{"compound": "cubic Ni", "space_group": "Fm-3m, #225", "system": "biaxially strained by -1.5% in the (111) plane", "measured": "unstrained Ni (Fm-3m): volume 10.94 Å³/atom (293 K, diffraction)", "method": "MACE-MPA-0 (machine-learned potential)", "cell volume per atom [Å³/atom]": 11}
{"compound": "BaHgF4", "space_group": "R-3m", "system": "at 8 GPa", "method": "GW (G0W0@PBE)", "calculated minimum direct band gap [eV]": 4.948}
{"compound": "tetragonal LaLuAl2O6", "space_group": "P4/nbm, #125", "method": "DFT (PBEsol)", "E_f [eV per atom]": -3.3}
{"compound": "ZnO", "space_group": "P42/mnm", "system": "at 4.5 GPa", "method": "DFT (PBEsol)", "change in cell volume [%]": -3.246}
{"compound": "orthorhombic Hg4PbSiP4", "space_group": "Amm2, #38", "method": "DFT (PBEsol)", "a-axis lattice constant [Å]": 9.512, "b lattice parameter [Å]": 3.217, "c-axis lattice parameter [Å]": 15.15, "crystallographic density Dx [g cm⁻³]": 8.320, "avg. NN distance rNN [Å]": 2.469, "minimum distance from P to its nearest neighbors [Å]": 2.166}
{"compound": "monoclinic Pb4S2SeTe", "space_group": "P2/m, #10", "system": "ε_biax = -1.5% in the (001) plane, all other strains zero", "method": "optB88-vdW", "calculated VBM–CBM gap [eV]": 0.3}
{"compound": "BiSbSeTe2", "space_group": "R3m", "method": "GW (G0W0@PBE)", "remark": "doubtful: the gap is so narrow that the bands may be crossed or inverted", "calculated minimum direct band gap [eV]": 0.121}
{"compound": "tetragonal PbZrO2Se", "space_group": "P4/mmm, #123", "system": "pressure: 20 GPa", "method": "DFT (PBE)", "remark": "doubtful: the cells may differ in a second way, such as a distortion that only some of them made, so their differences needn't come from the stated change", "change in cell volume [%]": -14.66}
{"compound": "Eu2Au2In", "space_group": "P4/mbm", "method": "PBE+U", "highest spin magnetic moment among all atomic sites [μB]": 6.750}
{"compound": "orthorhombic CoFe", "space_group": "Amm2, #38", "method": "DFT (PBEsol)", "maximum first-shell bond length around cobalt [Å]": 2.435}
{"compound": "BaZnAsF", "space_group": "P4/nmm", "system": "-0.8% uniaxial strain along [100]", "method": "PBE+D4", "calculated VBM–CBM gap [eV]": 0.3}
{"compound": "orthorhombic Ca3PbF8", "space_group": "Cmmm, #65", "method": "PW91", "remark": "doubtful: it includes the strain energy of another functional's geometry", "E_f [eV per atom]": -3.5}
{"compound": "SnBr4", "space_group": "P21/c", "system": "+2.25% shear strain between [010] and [001]", "method": "LAK", "electron band mass [m_0]": 0.67}
{"compound": "orthorhombic ZnCl2", "space_group": "Pna21, #33", "method": "DFT (PBEsol)", "calculated VBM–CBM gap [eV]": 4.0}
{"compound": "hexagonal Li2ZrMoO4", "space_group": "P-6m2, #187", "system": "biaxially strained by -1.5% in the (0001) plane", "method": "DFT (PBEsol)", "cell volume per atom [Å³/atom]": 10}
{"compound": "monoclinic Ti4Nb2C3N3", "space_group": "Pm, #6", "system": "biaxially strained by +0.8% in the (001) plane", "method": "r2SCAN meta-GGA", "a-axis lattice constant [Å]": 5.369, "b lattice parameter [Å]": 3.089, "c-axis lattice parameter [Å]": 7.505, "crystallographic density Dx [g cm⁻³]": 6.075, "avg. NN distance rNN [Å]": 2.153, "minimum distance from C to its nearest neighbors [Å]": 2.125}
{"compound": "monoclinic VMoGe4", "space_group": "P21/m, #11", "method": "DFT (PBEsol)", "cell volume per atom [Å³/atom]": 15}
{"compound": "calcite-type MnCO3", "system": "biaxially strained by -1% in the (10-10) plane", "method": "LDA+U", "remark": "doubtful", "hole eff. mass (directional harmonic avg.) [m_0]": 2.144}
{"compound": "tetragonal NaAgTe", "space_group": "P4/nmm, #129", "method": "r2SCAN meta-GGA", "frequency of the lowest Γ-point optical mode (negative values denote imaginary frequencies) [cm-1]": 30.11}
{"compound": "cubic HgSO4", "space_group": "F-43m, #216", "system": "pressure: 4 GPa", "method": "DFT (PBE)", "electron band mass [m_0]": 0.46}
{"compound": "beta-SbO2", "space_group": "C2/c", "measured": "SbO2 (Pna21): band gap 3.26 eV (powder, UV-vis absorption at room temperature)", "method": "DFT (PBE)", "calculated VBM–CBM gap [eV]": 2.2}
{"compound": "monoclinic MgZn2O3", "space_group": "Cm, #8", "system": "biaxially strained by -1% in the (001) plane", "method": "DFT (PBE)", "hole eff. mass (directional harmonic avg.) [m_0]": 0.694, "energy difference ΔE with respect to the unstrained lattice [meV atom⁻¹]": 1.687, "mean in-plane normal stress in the tension-positive convention [GPa]": -2.104}
{"compound": "FeTe", "system": "isolated sheet", "method": "DFT (PBE)", "magnetic moment per atom [μB/atom]": 1.0}
{"compound": "trigonal Al2BP3", "space_group": "P3m1, #156", "method": "DFT (PBEsol)", "hole eff. mass (directional harmonic avg.) [m_0]": 0.410}
{"compound": "TiTaSi2", "space_group": "R-3m", "system": "-1% biaxial strain in the (0001) plane", "method": "MACE-MPA-0 (machine-learned potential)", "energy difference ΔE with respect to the unstrained lattice [meV atom⁻¹]": 1.644, "mean in-plane normal stress in the tension-positive convention [GPa]": -1.612}
{"compound": "NiPtAl3", "space_group": "P3m1", "system": "on the lattice of NiCuAl3", "method": "DFT (PBEsol)", "avg. NN distance rNN [Å]": 2.403, "mean distance between the platinum site and the 11 closest atoms [Å]": 2.582}
{"compound": "MgZnRh4O8", "space_group": "F-43m", "method": "HSE06@PBE", "calculated minimum direct band gap [eV]": 2.541}
{"compound": "Ba3Cd3SiGe2", "space_group": "R32", "method": "DFT (PBE)", "E_f [eV per atom]": -0.4}
{"compound": "Zr2MoTiSe8", "system": "isolated sheet", "method": "DFT (PBEsol)", "E_vac − EF [eV]": 5.2}
{"compound": "orthorhombic IrSn4", "space_group": "Ccce, #68", "method": "DFT (PBE)", "crystallographic density Dx [g cm⁻³]": 9.276, "avg. NN distance rNN [Å]": 2.784, "a-axis lattice constant [Å]": 6.425, "b lattice parameter [Å]": 11.68, "c-axis lattice parameter [Å]": 6.368, "mean distance between the iridium site and the 8 closest atoms [Å]": 2.787}
{"compound": "Sc3Ga2Al3N8", "space_group": "Cm", "method": "MACE-MPA-0 (machine-learned potential)", "cell volume per atom [Å³/atom]": 10}
{"compound": "beta-Sn3N4", "method": "PET-MAD-S 1.6 (machine-learned potential)", "remark": "without LO-TO splitting", "highest-frequency Γ mode without LO–TO splitting [cm-1]": 755}